With r²SCAN, we obtain for Si2N2O [Cmc21] a mean atomic volume of 11.9 A^3/atom. In the lab, it shows a volume of 11.81 Å³/atom (diffraction). Calculations on Zn4CdSe3Te2 [R3m] with r²SCAN yield a mean atomic volume of 26.2 A^3/atom. With LDA, we obtain for perovskite ZnKF3 [Pm-3m] a mean atomic volume of 12.5 A^3/atom. In the lab, ZnKF3 (Pm-3m) shows a volume of 13.29 Å³/atom (diffraction). Calculations on RhLiTe2 [P-3m1] with PET-MAD-S 1.6 (machine-learned potential) yield a mean atomic volume of 21.6 A^3/atom. Calculations on AlAg2Cu [I4/mmm] with TM yield a mean atomic volume of 14.8 A^3/atom. With r²SCAN, we obtain for SnCdCuAgSe3S [P1] a mean atomic volume of 25.3 A^3/atom. Calculations on Zn4HgS4Te [R3m] with HSE06 yield a mean atomic volume of 22.8 A^3/atom. With rev-vdW-DF2, we obtain for AuSnSb2 [Cmmm] (at 0.5 GPa) a mean atomic volume of 27.1 A^3/atom. With r²SCAN, we obtain for Sc4Se3STe2 [C2] (-1% biaxial strain in the (010) plane) a mean atomic volume of 26.2 A^3/atom. Calculations on ScLuAsTe [R3m] with r²SCAN yield a mean atomic volume of 24.1 A^3/atom. Calculations on NaHS [I4/m] with PBEsol+D3 yield a mean atomic volume of 15.9 A^3/atom. Calculations on Rh2AgIn [P4/mmm] with HSE06 yield a mean atomic volume of 16.0 A^3/atom. Calculations on Al2CdGeSbAs3 [Cm] with LDA yield a mean atomic volume of 24.6 A^3/atom. Calculations on MgCN2 [R-3m] (-1% biaxial strain in the (0001) plane) with LDA yield a mean atomic volume of 10.5 A^3/atom. With GAM, we obtain for GaHg2CuTe3S [P1] a mean atomic volume of 31.8 A^3/atom. With HSE12s, we obtain for HgCd2SeTe2 [Cm] a mean atomic volume of 33.1 A^3/atom.